Simulation summary

crystal	symmetry	system	expt.	functional	mean atomic volume [Å³/atom]
ω-Nb	P6/mmm	-	Nb (Im-3m): volume 18.07 Å³/atom (diffraction)	WC	17.9
Ag₅Sn	P6̄2m	biaxially strained by -1% in the (0001) plane	-	r2SCAN+D3(BJ)	17.6